Simulation summary

At the PBEsol level, a neutral Mo-on-Ge antisite (next to 3 Ge, 3 Mo, 2 Si and 2 W) in W2MoGe2Si4 (Cm) (27-atom cell) shows a mean outward shift of the defect site's first shell of neighbours of -0.006 Å and a largest shift of a host atom of 0.071 Å.
At the optB88-vdW level, ordered SrZr0.5Ti0.5O3 (No. 87) shows a computed widest gap near the Fermi level of 2.713 eV and a computed gap between filled and empty levels of 2.713 eV.
At the MACE-MPA-0 (machine-learned potential) level, the (110) facet of CoVSi (No. 216) (15.3 Å film) shows a surface energy of 2.06 J/m².
According to r2SCAN, Ga3Al2ScAs6 (No. 157) has a computed widest gap near the Fermi level of 1.220 eV and a computed gap between filled and empty levels of 1.220 eV.
At the HSE06@PBE level, the (11-20) facet of cesium hexafluoroantimonate (CsSbF6) (No. 148) (8.2 Å film) shows an ionization potential of 11.40 eV.
At the PBEsol+D3 level, a two-dimensional structure of ordered In0.75Ga0.25Se (No. 11) (2 layers) shows an ionization potential of 5.60 eV.
According to PBE0@PBE, rutile SnO2 (P42/mnm) has a computed smallest direct gap of 3.540 eV. Experiment gives it a band gap of 3.6 eV (tetragonal).
According to WC, Sb substituting for P in a sheet of P (5.56% Sb) (remark: doubtful) has an ionization potential of 5.95 eV.
According to LDA, a sheet of GeSb2Se4 (R3m) (1 layer) (remark: doubtful: the gap is so narrow that the bands may be crossed or inverted) has a computed band gap of 0.10 eV.
At the PBE level, the (101) facet of Mn2LaGe2 (No. 139) (3.8 Å film) shows a work function of 4.47 eV.
At the PBE level, the (11-20) facet of PbBaS2 (No. 166) (8.7 Å film) shows an electron affinity of 1.97 eV.
At the PBEsol level, a neutral nitrogen interstitial (N_i) in theta-tantalum nitride (36-atom cell, N-rich) shows a defect formation energy of 4.40 eV.
According to PBEsol, a neutral S-on-Se antisite in Zn4TeSe2S (P-42m) (32-atom cell, from the pure elements) has a defect formation energy of -0.20 eV.
At the revPBE+D3(BJ) level, the (0001) facet of hcp gold (7.3 Å film) shows a work function of 5.12 eV. Experimentally, Au (Fm-3m) has a work function of 5.1 eV (approximate value).
At the PBE level, a neutral vacancy on the zirconium sublattice (VZr) (next to 2 C and 4 N) in Zr2CN (No. 123) (32-atom cell, from the pure elements) shows a defect formation energy of 4.94 eV.
At the PBE level, the (11-20) surface of TlBiSe2 (R-3m) (10.8 Å film) shows an ionization potential of 4.37 eV.
According to HSE06@PBE, SnGe2C3 (No. 44) has a computed smallest direct gap of 2.431 eV.
At the LDA level, the (11-20) facet of ordered W0.5Mo0.5N (No. 156) (7.0 Å film) shows a work function of 4.71 eV.
At the r2SCAN level, half-Heusler yttrium platinum antimonide shows a computed widest gap near the Fermi level of 0.339 eV and a computed gap between filled and empty levels of 0.339 eV. As measured, it has a band gap of 0.16 eV (high-temperature resistivity).
According to r²SCAN+rVV10, fluorine on the oxygen site (FO) in sodium sulfate-V (1 in 16) has a computed widest gap near the Fermi level of 2.939 eV and a computed gap between filled and empty levels of 1.720 eV.
At the TPSS level, neutral bismuth on the arsenic site (BiAs) (next to 3 Bi) in Bi3As5 (No. 160) (32-atom cell, Bi-rich) (remark: doubtful: it includes the strain energy of another functional's geometry) shows a defect formation energy of 0.54 eV.
At the MACE-MPA-0 (machine-learned potential) level, GaCrO3 (No. 161) shows a shear modulus (Hill average) of 86.14 GPa, a Young's modulus (Hill average) of 226.7 GPa, an elastic constant C11 of 352.4 GPa, an elastic constant C12 of 170.7 GPa, an elastic constant C13 of 133.8 GPa and an elastic constant C33 of 283.5 GPa.
According to PBEsol, SnFe3 (No. 194) has a volume of 13.2 Å³ per atom. In the lab, it shows a volume of 13.98 Å³/atom (diffraction).
According to PBEsol, Sc2InAl3N6 (P31m) has a volume of 12.5 Å³ per atom.